When HgInGaTe4 (I-4) (+2.25% biaxial strain in the (001) plane, other dimensions held) is calculated with PBE, the lowest optical phonon frequency at Γ (imaginary shown as negative) is 37.58 1/cm.

We ran CHGNet 0.3.0 (machine-learned potential) on L12-ordered Fe3Pt (+2% equibiaxial strain in (001)) and found that its lowest optical phonon frequency at Γ (imaginary shown as negative) is -59.79 1/cm.

We ran MACE-MPA-0 (machine-learned potential) on Tl2ZnHfS4 (C2/m, No. 12) and found that its lowest optical phonon frequency at Γ (imaginary shown as negative) is -42.48 1/cm.

We ran r2SCAN+rVV10 on CdCl2-type NiCl2 (R-3m, No. 166) (+1% equibiaxial strain in (0001)) and found that its lowest optical phonon frequency at Γ (imaginary shown as negative) is 175.3 1/cm.

In experiments on unstrained AlP (F-43m), the electronic permittivity is 7.54. When wurtzite AlP (P63mc) (+3% uniaxial strain along [11-20], other dimensions held) is calculated with PBEsol, the lowest optical phonon frequency at Γ (imaginary shown as negative) is 101.6 1/cm and the orientationally averaged electronic relative permittivity εr,∞ is 8.440.

When alpha-SnO (P4/nmm) is calculated with r2SCAN+rVV10, the lowest optical phonon frequency at Γ (imaginary shown as negative) is 117.4 1/cm.

When C (R-3m, No. 166) (+0.5% uniaxial deformation along [11-20]) is calculated with LDA, the lowest optical phonon frequency at Γ (imaginary shown as negative) is 21.05 1/cm.

When 1T-TiS2 is calculated with rev-vdW-DF2, the lowest optical phonon frequency at Γ (imaginary shown as negative) is 151.7 1/cm.

When purple plague (AuAl2) (-1.6% uniaxial deformation along [001]) is calculated with PBEsol, the lowest optical phonon frequency at Γ (imaginary shown as negative) is 228.8 1/cm.

When Ba2Hf2P3F3 (P-6m2, No. 187) is calculated with PET-MAD-S 1.6 (machine-learned potential), the lowest optical phonon frequency at Γ (imaginary shown as negative) is 16.77 1/cm.

We ran MACE-MPA-0 (machine-learned potential) on Hg2PCl (R3m, No. 160) and found that its lowest optical phonon frequency at Γ (imaginary shown as negative) is -25.95 1/cm.

We ran LDA on Pb3SnSeTe3 (P4/mmm, No. 123) and found that its lowest optical phonon frequency at Γ (imaginary shown as negative) is -38.81 1/cm.

When CrMoN2 (P3m1, No. 156) is calculated with PET-OMat-S (machine-learned potential), the lowest optical phonon frequency at Γ (imaginary shown as negative) is 105.2 1/cm.

When YScAlN3 (P3m1, No. 156) is calculated with PBE, the lowest optical phonon frequency at Γ (imaginary shown as negative) is 145.1 1/cm.

We ran PET-OMAD-S (machine-learned potential) on TaPbGe2 (P-4m2) and found that its lowest optical phonon frequency at Γ (imaginary shown as negative) is 14.16 1/cm.

When antiperovskite Ti3AlN (6 GPa) is calculated with PET-MAD-S 1.6 (machine-learned potential), the lowest optical phonon frequency at Γ (imaginary shown as negative) is 235.7 1/cm.

When WPt6Al6 (Cm, No. 8) is calculated with PET-OMat-S (machine-learned potential), the lowest optical phonon frequency at Γ (imaginary shown as negative) is 65.26 1/cm.

We ran PET-OMat-S+D3(BJ) (machine-learned potential) on HfZrSe4 (C2/m, No. 12) (+1.5% equibiaxial strain in (100), other strain components zero) and found that its lowest optical phonon frequency at Γ (imaginary shown as negative) is 59.47 1/cm.

We ran SevenNet-l3i5 (machine-learned potential) on Na2Sb2O3S3 (R3, No. 146) and found that its lowest optical phonon frequency at Γ (imaginary shown as negative) is -286.0 1/cm.

We ran PET-MAD-S 1.6 (machine-learned potential) on W4BS (I-4m2, No. 119) and found that its lowest optical phonon frequency at Γ (imaginary shown as negative) is -97.11 1/cm.

Experiment gives unstrained BeO (wurtzite, P63mc) an electronic permittivity of 3. When wurtzite BeO (P6_3mc, No. 186) (sheared by +3.38% between the [0001] and [11-20] axes) is calculated with PBEsol, the lowest optical phonon frequency at Γ (imaginary shown as negative) is 322.7 1/cm and the orientationally averaged electronic relative permittivity εr,∞ is 3.126.

When MgCdHgS3 (P3m1, No. 156) is calculated with LDA, the lowest optical phonon frequency at Γ (imaginary shown as negative) is 27.67 1/cm.

We ran MACE-MPA-0 (machine-learned potential) on AlInGa4As6 (Cm) and found that its lowest optical phonon frequency at Γ (imaginary shown as negative) is 53.24 1/cm.

When InGa2As3 (I-4m2, No. 119) (-1.6% equibiaxial strain in (001)) is calculated with PBEsol, the lowest optical phonon frequency at Γ (imaginary shown as negative) is 52.49 1/cm.

We ran PBEsol on CrRh3 (Pm-3m, No. 221) and found that its lowest optical phonon frequency at Γ (imaginary shown as negative) is 170.1 1/cm.

When In2SeS (P-6m2, No. 187) (+2% equibiaxial strain in (0001)) is calculated with PET-MAD-S 1.6+D3(BJ) (machine-learned potential), the lowest optical phonon frequency at Γ (imaginary shown as negative) is 21.10 1/cm.

We ran PBEsol on Cs2SiBrI5 (I4mm, No. 107) and found that its lowest optical phonon frequency at Γ (imaginary shown as negative) is 18.28 1/cm.

We ran PET-MAD-S 1.6 (machine-learned potential) on rhombohedral GeTe (+1% uniaxial deformation along [11-20]) and found that its lowest optical phonon frequency at Γ (imaginary shown as negative) is 105.4 1/cm.

We ran r2SCAN on MgCN2 (R-3m, No. 166) and found that its lowest optical phonon frequency at Γ (imaginary shown as negative) is 263.1 1/cm.

When KGaF4 (I-4m2, No. 119) is calculated with LDA, the lowest optical phonon frequency at Γ (imaginary shown as negative) is -36.45 1/cm.

When YIn2N3 (P-3m1, No. 164) is calculated with PBE, the lowest optical phonon frequency at Γ (imaginary shown as negative) is 92.99 1/cm.

In the lab, unstrained WS2 (3R, R3m) shows an electronic permittivity of 19 (in the basal plane, 298 K, derived from reflectance at 0.83 um). In the lab, unstrained WS2 (layered, uniaxial, P63/mmc) shows a refractive index of 2.44 (at 1550 nm, along c, spectroscopic ellipsometry). When WS2 (P6_3/mmc, No. 194) (-3% equibiaxial strain in (0001), other strain components zero) is calculated with PBE+D3(BJ), the lowest optical phonon frequency at Γ (imaginary shown as negative) is 33.54 1/cm, the orientationally averaged electronic relative permittivity εr,∞ is 11.77 and the long-wavelength refractive index n∞ averaged over polarisation directions is 3.431.